{"formula": "V₅Te₄", "sg": "I4/m", "case": "at 6 GPa", "xc": "DFT-r2SCAN", "remark": "doubtful: the run may have ended in a false, metastable or unconverged electronic or spin state", "unit-cell parameter a [angstrom]": 9.429, "c-axis lattice parameter [angstrom]": 3.891, "theoretical density [g/cc]": 7.346, "mean nearest-neighbour (NN) spacing [angstrom]": 2.617, "shortest V nearest-neighbour distance [angstrom]": 2.502, "longest V–neighbour distance in the first coordination sphere [angstrom]": 2.778}
{"formula": "Zn₂PN₃", "sg": "Cmc2₁", "case": "-1.2% [100] uniaxial strain", "xc": "DFT-HSE06", "unit-cell parameter a [angstrom]": 9.249, "lattice constant b [angstrom]": 5.485, "c-axis lattice parameter [angstrom]": 4.932, "theoretical density [g/cc]": 5.410, "mean nearest-neighbour (NN) spacing [angstrom]": 1.750, "shortest P nearest-neighbour distance [angstrom]": 1.604, "measured": "Zn2PN3 (Cmc21): a = 9.418, b = 5.44, c = 4.948 Å (powder X-ray diffraction, on the paper's own axes)"}
{"formula": "VSn₃Se₈", "sg": "P3̄m1", "case": "(0001) plane strained biaxially by -1.5%", "xc": "rev-vdW-DF2", "unit-cell parameter a [angstrom]": 3.731, "c-axis lattice parameter [angstrom]": 24.23, "theoretical density [g/cc]": 5.907, "mean nearest-neighbour (NN) spacing [angstrom]": 2.674, "shortest Sn nearest-neighbour distance [angstrom]": 2.710, "longest Sn–neighbour distance in the first coordination sphere [angstrom]": 2.711}
{"formula": "HfPdAs", "sg": "P6̄2m", "xc": "DFT-r2SCAN", "unit-cell parameter a [angstrom]": 6.694, "c-axis lattice parameter [angstrom]": 3.928, "theoretical density [g/cc]": 11.76, "mean nearest-neighbour (NN) spacing [angstrom]": 2.574}
{"formula": "Mg₄Sn₃S₇", "sg": "Imm2", "case": "at 1 GPa", "xc": "DFT-HSE06", "unit-cell parameter a [angstrom]": 3.785, "lattice constant b [angstrom]": 5.521, "c-axis lattice parameter [angstrom]": 27.57, "theoretical density [g/cc]": 3.907, "mean nearest-neighbour (NN) spacing [angstrom]": 2.620, "shortest Mg nearest-neighbour distance [angstrom]": 2.531}
{"formula": "Ru5Pt2Si2Ge2", "sg": "P3m1", "case": "at 15 GPa", "xc": "DFT-r2SCAN", "unit-cell parameter a [angstrom]": 4.021, "c-axis lattice parameter [angstrom]": 10.97, "theoretical density [g/cc]": 11.86, "mean nearest-neighbour (NN) spacing [angstrom]": 2.440, "shortest Pt nearest-neighbour distance [angstrom]": 2.538, "longest Pt–neighbour distance in the first coordination sphere [angstrom]": 3.026}
{"formula": "Nb₂VNi", "sg": "Ama2", "case": "+0.8% [010] uniaxial strain", "xc": "DFT-r2SCAN", "unit-cell parameter a [angstrom]": 4.980, "lattice constant b [angstrom]": 7.017, "c-axis lattice parameter [angstrom]": 6.908, "theoretical density [g/cc]": 8.129, "mean nearest-neighbour (NN) spacing [angstrom]": 2.521, "shortest V nearest-neighbour distance [angstrom]": 2.446}
{"formula": "Ba₃ZnAs₂O", "sg": "P4/mmm", "xc": "DFT-r2SCAN", "unit-cell parameter a [angstrom]": 4.669, "c-axis lattice parameter [angstrom]": 10.69, "theoretical density [g/cc]": 4.584, "mean nearest-neighbour (NN) spacing [angstrom]": 2.526, "shortest As nearest-neighbour distance [angstrom]": 2.276, "longest As–neighbour distance in the first coordination sphere [angstrom]": 2.276}
{"formula": "TaIr₂", "sg": "Cmmm", "xc": "DFT-r2SCAN", "unit-cell parameter a [angstrom]": 3.933, "lattice constant b [angstrom]": 12.05, "c-axis lattice parameter [angstrom]": 3.870, "theoretical density [g/cc]": 20.47, "mean nearest-neighbour (NN) spacing [angstrom]": 2.726, "shortest Ir nearest-neighbour distance [angstrom]": 2.703}
{"formula": "kesterite-type Cu₂ZnGeTe₄", "xc": "DFT-r2SCAN", "unit-cell parameter a [angstrom]": 6.023, "c-axis lattice parameter [angstrom]": 11.99, "theoretical density [g/cc]": 5.922, "mean nearest-neighbour (NN) spacing [angstrom]": 2.579, "shortest Te nearest-neighbour distance [angstrom]": 2.554, "longest Te–neighbour distance in the first coordination sphere [angstrom]": 2.646, "measured": "Cu2ZnGeTe4 (stannite, I-42m): density 6.067 g/cm³ (300 K, X-ray)"}
{"formula": "In2Se", "sg": "Fmm2", "case": "at 3 GPa", "xc": "DFT-PBEsol", "unit-cell parameter a [angstrom]": 4.538, "lattice constant b [angstrom]": 11.11, "c-axis lattice parameter [angstrom]": 5.634, "theoretical density [g/cc]": 7.217, "mean nearest-neighbour (NN) spacing [angstrom]": 2.845, "shortest In nearest-neighbour distance [angstrom]": 2.845, "measured": "In2Se (phase not stated) at ambient pressure: density 6.17 g/cm³"}
{"formula": "C₇H₈N₄S", "sg": "P2₁", "case": "at 1 GPa", "xc": "HSE06+D3", "unit-cell parameter a [angstrom]": 4.199, "lattice constant b [angstrom]": 5.330, "c-axis lattice parameter [angstrom]": 16.96, "theoretical density [g/cc]": 1.578, "mean nearest-neighbour (NN) spacing [angstrom]": 1.187, "shortest H nearest-neighbour distance [angstrom]": 1.024}
{"formula": "Hf₂ZrN₂", "sg": "R3m", "xc": "DFT-r2SCAN", "unit-cell parameter a [angstrom]": 3.219, "c-axis lattice parameter [angstrom]": 23.45, "theoretical density [g/cc]": 11.28, "mean nearest-neighbour (NN) spacing [angstrom]": 2.269, "shortest Zr nearest-neighbour distance [angstrom]": 2.330, "longest Zr–neighbour distance in the first coordination sphere [angstrom]": 2.330}
{"formula": "Co₂Cu₅Al", "sg": "R3̄m", "case": "-0.75% [0001] uniaxial strain", "xc": "DFT-PBEsol", "unit-cell parameter a [angstrom]": 2.543, "c-axis lattice parameter [angstrom]": 49.11, "theoretical density [g/cc]": 8.380, "mean nearest-neighbour (NN) spacing [angstrom]": 2.504, "shortest Cu nearest-neighbour distance [angstrom]": 2.490, "longest Cu–neighbour distance in the first coordination sphere [angstrom]": 2.564}
{"formula": "TaTiRu₂", "sg": "Pmma", "case": "(010) plane strained biaxially by +1.5%", "xc": "DFT-r2SCAN", "unit-cell parameter a [angstrom]": 4.485, "lattice constant b [angstrom]": 4.358, "c-axis lattice parameter [angstrom]": 6.415, "theoretical density [g/cc]": 11.42, "mean nearest-neighbour (NN) spacing [angstrom]": 2.573, "shortest Ta nearest-neighbour distance [angstrom]": 2.584}
{"formula": "HfZrFe₇", "sg": "Cm", "xc": "DFT-PBEsol", "unit-cell parameter a [angstrom]": 4.758, "lattice constant b [angstrom]": 8.244, "c-axis lattice parameter [angstrom]": 6.196, "theoretical density [g/cc]": 9.339, "mean nearest-neighbour (NN) spacing [angstrom]": 2.493, "∠(a, c) of the conventional cell [deg]": 104.8}
{"formula": "α-MoB", "case": "+2% [001] uniaxial strain", "xc": "DFT-r2SCAN", "unit-cell parameter a [angstrom]": 3.101, "c-axis lattice parameter [angstrom]": 17.31, "theoretical density [g/cc]": 8.524, "mean nearest-neighbour (NN) spacing [angstrom]": 2.086, "shortest B nearest-neighbour distance [angstrom]": 1.863, "longest B–neighbour distance in the first coordination sphere [angstrom]": 1.863, "measured": "unstrained MoB (MoB type, I41/amd): a = 3.11 Å; unstrained MoB (α, I41/amd): density 8.65 g/cm³"}
{"formula": "Rb₂SrCaAsP", "sg": "Pm", "xc": "DFT-HSE06", "unit-cell parameter a [angstrom]": 7.890, "lattice constant b [angstrom]": 5.262, "c-axis lattice parameter [angstrom]": 10.52, "theoretical density [g/cc]": 3.075, "mean nearest-neighbour (NN) spacing [angstrom]": 3.130, "∠(a, c) of the conventional cell [deg]": 90.15}
{"formula": "CrCo₃", "sg": "Pm3̄m", "xc": "DFT-PBEsol", "unit-cell parameter a [angstrom]": 3.430, "theoretical density [g/cc]": 9.411, "mean nearest-neighbour (NN) spacing [angstrom]": 2.426}
{"formula": "As4Se2S3", "sg": "C2/c", "case": "-1.2% uniaxial strain along [100]", "xc": "r2SCAN+D3(BJ)", "unit-cell parameter a [angstrom]": 9.868, "lattice constant b [angstrom]": 11.15, "c-axis lattice parameter [angstrom]": 8.773, "theoretical density [g/cc]": 4.034, "mean nearest-neighbour (NN) spacing [angstrom]": 2.297, "shortest Se nearest-neighbour distance [angstrom]": 2.358}
{"formula": "C40 TaSi₂", "sg": "P6₄22", "case": "(0001) plane strained biaxially by +0.75%", "xc": "DFT-r2SCAN", "unit-cell parameter a [angstrom]": 4.819, "c-axis lattice parameter [angstrom]": 6.539, "theoretical density [g/cc]": 8.982, "mean nearest-neighbour (NN) spacing [angstrom]": 2.567, "shortest Ta nearest-neighbour distance [angstrom]": 2.606, "longest Ta–neighbour distance in the first coordination sphere [angstrom]": 2.855, "measured": "unstrained TaSi2 (C40, P6222): density 9140 kg/m³; unstrained TaSi2 (P6222): a = 4.77, c = 6.55 Å"}
{"formula": "Au5NiAs", "sg": "P4/mmm", "xc": "DFT-r2SCAN", "unit-cell parameter a [angstrom]": 4.044, "c-axis lattice parameter [angstrom]": 7.588, "theoretical density [g/cc]": 14.97, "mean nearest-neighbour (NN) spacing [angstrom]": 2.758}
{"formula": "Zn₂SnSiAs₄", "sg": "I4̄2m", "xc": "DFT-r2SCAN", "unit-cell parameter a [angstrom]": 5.703, "c-axis lattice parameter [angstrom]": 11.43, "theoretical density [g/cc]": 5.158, "mean nearest-neighbour (NN) spacing [angstrom]": 2.426}
{"formula": "ordered GaSb₀.₂₅As₀.₇₅", "sg": "Cm", "xc": "DFT-r2SCAN", "unit-cell parameter a [angstrom]": 15.19, "lattice constant b [angstrom]": 4.082, "c-axis lattice parameter [angstrom]": 7.059, "theoretical density [g/cc]": 5.358, "mean nearest-neighbour (NN) spacing [angstrom]": 2.479, "∠(a, c) of the conventional cell [deg]": 117.6}
{"formula": "ordered Ga₀.₂₅Al₀.₇₅P", "sg": "Amm2", "xc": "DFT-HSE06", "unit-cell parameter a [angstrom]": 3.867, "lattice constant b [angstrom]": 7.733, "c-axis lattice parameter [angstrom]": 10.94, "theoretical density [g/cc]": 2.788, "mean nearest-neighbour (NN) spacing [angstrom]": 2.367}
{"formula": "Sn₄CSi₃", "sg": "Amm2", "case": "(001) plane strained biaxially by +1%", "xc": "DFT-r2SCAN", "unit-cell parameter a [angstrom]": 4.111, "lattice constant b [angstrom]": 8.311, "c-axis lattice parameter [angstrom]": 11.50, "theoretical density [g/cc]": 4.829, "mean nearest-neighbour (NN) spacing [angstrom]": 2.329, "shortest C nearest-neighbour distance [angstrom]": 2.251}
{"formula": "Y₃C₂", "sg": "R3̄m", "xc": "DFT-r2SCAN", "unit-cell parameter a [angstrom]": 3.632, "c-axis lattice parameter [angstrom]": 28.20, "theoretical density [g/cc]": 4.496, "mean nearest-neighbour (NN) spacing [angstrom]": 2.435, "shortest C nearest-neighbour distance [angstrom]": 2.385, "longest C–neighbour distance in the first coordination sphere [angstrom]": 2.635}
{"formula": "Ga4B3As7", "sg": "R3m", "xc": "DFT-r2SCAN", "unit-cell parameter a [angstrom]": 3.746, "c-axis lattice parameter [angstrom]": 65.08, "theoretical density [g/cc]": 5.266, "mean nearest-neighbour (NN) spacing [angstrom]": 2.214}
{"formula": "MgCdZnSe₃", "sg": "P6₃mc", "xc": "DFT-HSE06", "unit-cell parameter a [angstrom]": 4.190, "c-axis lattice parameter [angstrom]": 20.61, "theoretical density [g/cc]": 4.653, "mean nearest-neighbour (NN) spacing [angstrom]": 2.536, "shortest Mg nearest-neighbour distance [angstrom]": 2.563, "longest Mg–neighbour distance in the first coordination sphere [angstrom]": 2.584}
{"formula": "TaNbAs2", "sg": "Imm2", "case": "+2.4% biaxial strain in the (001) plane", "xc": "DFT-r2SCAN", "unit-cell parameter a [angstrom]": 3.524, "lattice constant b [angstrom]": 3.541, "c-axis lattice parameter [angstrom]": 11.50, "theoretical density [g/cc]": 9.805, "mean nearest-neighbour (NN) spacing [angstrom]": 2.629, "shortest As nearest-neighbour distance [angstrom]": 2.628}
{"formula": "B₂AsP", "sg": "P4̄m2", "xc": "DFT-HSE06", "unit-cell parameter a [angstrom]": 3.283, "c-axis lattice parameter [angstrom]": 13.95, "theoretical density [g/cc]": 4.225, "mean nearest-neighbour (NN) spacing [angstrom]": 2.004}
{"formula": "Mg₅Ni₃O₈", "sg": "R3̄m", "case": "↑↑ spin arrangement", "xc": "DFT-PBEsol", "unit-cell parameter a [angstrom]": 5.937, "c-axis lattice parameter [angstrom]": 14.36, "theoretical density [g/cc]": 4.836, "mean nearest-neighbour (NN) spacing [angstrom]": 2.084}